DFT results

## triclinic divanadium pentoxide (V2O5) [#2], uniaxially strained by -1% along [100]
rVV10 results
lattice constant b: 6.632 angstrom
density: 3.297 g/cm^3
maximum first-shell bond length around oxygen: 2.025 angstrom
mean ε_trans: 0.142 %
measured: unstrained V2O5 (Pmmn): density 3.35 g/cm³ (298 K)

## SrNiP [P-6m2], on the lattice of SrPtP
HISS results
remark: doubtful
magnetic moment: 0.1 μ_B/atom

## HfTi3S3Se5 [Pm]
PBEsol+DMFT results
calculated band gap: 0.0 eV

## cubic TiVZn4 [#216]
DFT (LDA) results
remark: not the ground state
electronic DOS in a window of about ±0.2 eV centered on the Fermi energy: 1.075 states/eV per atom
spin polarization P close to the Fermi level: -43.73 %

## trigonal Hf4ZrS5Se5 [#156]
rVV10 results
volume per atom: 24 Å3/atom

## CaC2-type yttrium dicarbide, under biaxial strain of +2% in the (001) plane, other dimensions fixed
HISS results
remark: without LO-TO splitting
highest optical phonon frequency at Γ: 1780 cm-1

## rhombohedral Al2Ni3In [#166]
DFT-PBEsol results
product of resistivity and electron mean free path in the ab plane: 26.57 10⁻¹⁶ Ω m²
bulk resistivity × MFP, c direction: 7.900 10⁻¹⁶ Ω m²
Poisson's ratio (Voigt–Reuss–Hill average): 0.319
vL (polycrystal): 5.627 km/s
aggregate shear-wave velocity VS: 2.902 km/s
Debye temperature ΘD from the average sound velocity: 402.8 K

## Ti3Zn2Ga [Cmmm]
DFT-PBEsol results
electronic DOS in a window of about ±0.2 eV centered on the Fermi energy: 0.923 states/eV per atom
G_Hill: 53.80 GPa
Hill Young's modulus EH: 141.3 GPa
Poisson's ratio (Voigt–Reuss–Hill average): 0.313
vL (polycrystal): 5.560 km/s
aggregate shear-wave velocity VS: 2.902 km/s

## orthorhombic InAl3P3Sb [#25], (001) plane strained biaxially by +3%
DFT-HSE06 results
maximum first-shell bond length around antimony: 2.629 angstrom
(001) out-of-plane strain: -3.118 %

## VRhZn [P4/nmm], -1% biaxial strain in the (001) plane
DFT-r2SCAN results
remark: doubtful: the average over energy may be far from the value at the Fermi level itself, and can even change the other way
electronic DOS in a window of about ±0.2 eV centered on the Fermi energy: 0.621 states/eV per atom

## cubic HfZn3 [#221]
SOGGA results
electronic DOS in a window of about ±0.2 eV centered on the Fermi energy: 0.598 states/eV per atom
mean Fermi speed: 4.828 10⁵ m/s
G_Hill: 51.83 GPa
Hill Young's modulus EH: 135.7 GPa
elastic stiffness c11: 150.4 GPa
elastic stiffness c12: 103.1 GPa

## tetragonal Li2InGaSe4 [#82], under 6 GPa pressure
B3LYP results
volume per atom: 23 Å3/atom

## hexagonal Na2AgAuSe2 [#187]
DFT (LDA) results
ΔEf: -0.5 eV/atom

## hexagonal Ni2C [#189]
MACE-MPA-0 (machine-learned potential) results
ΔEf: 0.4 eV/atom

## post-perovskite calcium metastannate
DFT-PBEsol results
volume per atom: 12 Å3/atom
measured: CaSnO3 (Pm-3m): volume 10.97 Å³/atom (diffraction)

## ScO2 [P-1], +1% uniaxial strain along [001]
DFT-PBEsol results
electronic DOS in a window of about ±0.2 eV centered on the Fermi energy: 0.310 states/eV per atom
ΔE vs. the undeformed cell: 0.442 meV atom⁻¹
uniaxial stress (+ tensile, − compressive): 1.327 GPa